Computed values

Within r2SCAN+rVV10, CsCrSnS4 [Pm] is found to have an average volume per atom of 26.7 Å3/atom. hexagonal CePtSb [P6_3mc] was studied in r2SCAN, where its largest local moment equals 1.01 μ_B, its μ0M equals 0.16 T, its modulus of the electron spin polarization P(EF) equals 52 % and its energy of the lowest non-ferromagnetic order relative to the ferromagnetic state equals 2 meV per magnetic atom. Within r2SCAN+rVV10, orthorhombic AgAuSe [Cmcm] is found to have a net magnetic moment μ of 0.00 μB per atom. Within r2SCAN+rVV10, orthorhombic potassium calcium bromide [Cmcm] is found to have a ρ_calc of 3.37 g/cm^3, an energy above the lowest-energy combination of other phases of -20 meV per atom and a cohesive energy (E_coh) of 3.72 eV/atom. rhombohedral lithium cyanate [R3m] was studied in HSE06, where its net magnetic moment μ equals 0.00 μB per atom. Within r2SCAN, monoclinic SrCaMnSb2 [Cc] (transition: Néel) is found to have an energy of the disordered local moment (DLM) state above the ordered state of 38 meV per spin, a fraction of the local moment magnitude retained in the spin-disordered state of 101 % and a pressure change ΔP induced by magnetic disorder of 0.1 GPa. Within PBE, monoclinic beryllium silicon nitride [P2_1/m] is found to have a ΔHf of -0.79 eV/atom. hexagonal Y5Bi3 [P6_3/mcm] was studied in r2SCAN, where its average volume per atom equals 29.1 Å3/atom. When Y5Bi3 (Pnma) is measured, the volume is 28.87 Å³/atom (diffraction).